Crystal & Space group & System & Functional & Result & measured \\
\hline
VCu & Pmma & on the lattice of VPt & vdW-DF & DOS near EF (about ±0.2 eV) 1.155 states/eV per atom; average Fermi velocity 2.503 10⁵ m/s & - \\
Mg4Se3Te & Cm, #8 & ε_[010] = +1%, uniaxial & r2SCAN & E_strained − E_unstrained 0.388 meV per atom; uniaxial normal stress (compression negative) 0.441 GPa & - \\
Ir4Sb4TeSe3 & R3, #146 & - & r2SCAN & minimum optical phonon frequency ω_min at the Γ point (imaginary modes negative) 99.22 cm^-1 & - \\
Al3Fe2Ca & P4/mmm, #123 & +2.25% shear deformation between [110] and [001] & HSE06 & DOS near EF (about ±0.2 eV) 0.241 states/eV per atom; electron spin polarization in an energy window around EF 0.62 %; maximum local spin moment 2.771 Bohr magnetons; E_strained − E_unstrained 1.325 meV per atom; tangential stress 1.152 GPa & - \\
Hg2Cu4SiGeS8 & Pm, #6 & ε_[100] = +1%, uniaxial & CAM-B3LYP & theoretical energy gap 4.27 eV & - \\
La3PAs2 & Immm, #71 & - & r2SCAN+SOC & DOS near EF (about ±0.2 eV) 0.037 states/eV per atom & - \\
RhTa5 & P4/mmm, #123 & (001) biaxial strain, ε = -1% & PET-OMat-S (machine-learned potential) & minimum optical phonon frequency ω_min at the Γ point (imaginary modes negative) 68.30 cm^-1 & - \\
Zr3HfS2Se4Te2 & Cm, #8 & - & HSE06+D3(BJ) & ΔHf -1.48 eV/atom & - \\
Al2S2ClBr & Cm, #8 & (010) biaxial strain, ε = +1.2% & r2SCAN+D3(BJ) & E_strained − E_unstrained 0.617 meV per atom; ⟨σ∥⟩ (tension positive) 0.316 GPa & - \\
rock-salt hafnium carbide & - & ε_[110] = +1.5%, uniaxial & r2SCAN & density ρ 12.54 g/cm³; mean distance to the closest neighbouring atom 2.314 Å; minimum first-shell distance around Hf 2.314 Å; longest center-to-vertex distance in the Hf coordination polyhedron 2.334 Å; mean strain normal to the load axis -0.278 % & unstrained HfC (Fm-3m): density 12.6 g/cm³ (298 K) \\
BaPbHf2O6 & Imm2 & - & PBEsol & CBM effective mass 0.40 m_0 & - \\
Sr3CaGa2 & P4/mmm & - & HSE06 & theoretical energy gap 0.00 eV & - \\
B2 VRu & Pm-3m & - & TM & average volume per atom 13.4 A^3/atom & volume 13.50 Å³/atom (diffraction) \\
SnHfGe2O8 & P2/m, #10 & - & PBEsol & static dielectric constant ε0 17.3 & - \\
SnZnRh & F-43m, #216 & - & r2SCAN & density ρ 8.496 g/cm³; mean distance to the closest neighbouring atom 2.631 Å; a 6.077 Å; mean distance d_avg of the 8 nearest atoms from the Rh site 2.631 Å & - \\
AlPO4 (aluminum phosphate) & Cmcm, #63 & - & LDA & average volume per atom 9.4 A^3/atom & AlPO4 (P3221): volume 12.88 Å³/atom (298 K, diffraction) \\